Calculated properties

[PBEsol+D3(BJ)] Na5HBr3F (space group Cm, monoclinic): mean electron mass = 0.76 m_e
[PET-OMat-S (machine-learned potential)] Rh2PdZn3 (space group P4/mmm, tetragonal): bulk modulus = 157 GPa
[r²SCAN] HfSiC2 (space group P63mc, hexagonal) (remark: without LO-TO splitting): top optical phonon = 860 cm-1
[r²SCAN] LiSrP (space group P-6m2), +2.4% biaxial strain in the (11-20) plane: volume = 23.4 Å³/atom
[SevenNet-l3i5 (machine-learned potential)] Sc3TiIn4 (space group I4/mmm, tetragonal): elastic constant C44 = 32.60 GPa, Poisson's ratio (Hill average) = 0.347, longitudinal speed of sound in a polycrystal = 4.216 km/s, transverse speed of sound in a polycrystal = 2.038 km/s, elastic Debye temperature = 243.9 K
[SevenNet-l3i5 (machine-learned potential)] ZnAu2Sn (space group Pm, monoclinic) (remark: doubtful: it relaxed to a cell whose proportions differ from the given one's by over 8%): bulk modulus = 73 GPa
[LDA] La4Se3S3 (space group Pmc21): calculated band gap = 0.75 eV
[MACE-MPA-0+D3(BJ) (machine-learned potential)] Cs4KCuO2Se (space group P4/mmm, tetragonal): shear modulus (Hill average) = 10.57 GPa, Young's modulus (Hill average) = 27.67 GPa, elastic constant C11 = 43.08 GPa, elastic constant C12 = 10.86 GPa, elastic constant C13 = 13.36 GPa, elastic constant C33 = 59.18 GPa
[HSE06] ordered Zn0.8Cd0.2S (space group I-4m2, tetragonal): calculated smallest direct gap = 2.953 eV, hole mass (harmonic mean over directions) = 0.435 m_e; vs expt.: Zn0.8Cd0.2S (alloy, F-43m): band gap = 3.25 eV (film, 190 nm, optical absorption)
[r2SCAN+D3(BJ)] Li2H4O2BrI (space group Pmm2, orthorhombic), uniaxial strain ∥ [001]: +1%, transverse dimensions constant: energy relative to the unstrained cell = 0.194 meV/atom, uniaxial stress, positive in tension = 0.444 GPa
[PET-OMat-S (machine-learned potential)] Cu3AgSi2Se6 (space group P1, triclinic): energy of formation = -0.27 eV/atom
[HSE06] Sn3Si4Ge7 (space group R3m, rhombohedral) (remark: doubtful: it includes the strain energy of another functional's geometry): energy of formation = 0.09 eV/atom
[rev-vdW-DF2] Mn2Ge (space group P63/mmc, hexagonal), -1% isotropic strain within the (0001) plane: density of states within about 0.2 eV of the Fermi level = 0.970 states/eV per atom, spin polarisation near the Fermi level = -22.22 %, largest spin moment on one atom = 2.173 μB, energy relative to the unstrained cell = 3.698 meV/atom, mean in-plane stress, positive in tension = -4.428 GPa
[HLE16] YGaSe3 (space group R3m, rhombohedral): mean electron mass = 0.22 m_e
[HSE06] ZrIrGe (space group P-6m2): elastic Debye temperature = 369.8 K; vs expt.: ZrIrGe (Pnma): Debye temperature = 374 K (polycrystal, calorimetric, T^3 term of low-temperature specific heat)
[LDA] TaNi2Cu (space group Pmmm, orthorhombic), fixed TaPt2Cu cell: density of states within about 0.2 eV of the Fermi level = 0.877 states/eV per atom, mean Fermi velocity = 3.181 10⁵ m/s
[PBEsol] Sc2ZrPdPt2 (space group C2/c, monoclinic), +1% isotropic strain within the (001) plane: volume = 18.6 Å³/atom
[PET-OMat-S (machine-learned potential)] Mn2Sn (space group P4/nmm): lowest optical phonon at the zone centre (negative if imaginary) = 79.83 cm⁻¹
[r2SCAN+rVV10] ordered ZrS0.5SeTe0.5 (space group P3m1, trigonal), fixed Ge2SSe2Te cell (remark: without LO-TO splitting): top optical phonon = 351 cm-1
[PET-OMat-S (machine-learned potential)] ordered NaMg0.5Zn0.5As (space group P-4m2, tetragonal) (remark: without LO-TO splitting): top optical phonon = 271 cm-1
[HSE06] ordered MgScMo0.5W0.5O4 (space group C2/m, monoclinic), uniaxial strain ε = +1.5% along [010] (remark: not the ground state; doubtful: two programs disagree under PBEsol): largest spin moment on one atom = 1.696 μB, energy relative to the unstrained cell = 1.789 meV/atom
[PET-OMAD-S+D3(BJ) (machine-learned potential)] KLaTl2I6 (space group R3, rhombohedral) (remark: doubtful: it relaxed to a cell whose proportions differ from the given one's by over 8%): energy of formation = -1.30 eV/atom
[PBEsol] La2NbAsO8 (space group I-4m2, tetragonal) (remark: doubtful): hole mass (harmonic mean over directions) = 1.797 m_e
[TPSS] InAl2AsPSb (space group C2, monoclinic) (remark: doubtful: it includes the strain energy of another functional's geometry): energy of mixing from InAl2P2Sb and InAl2As2Sb in the Imm2 structure = 0.349 meV/atom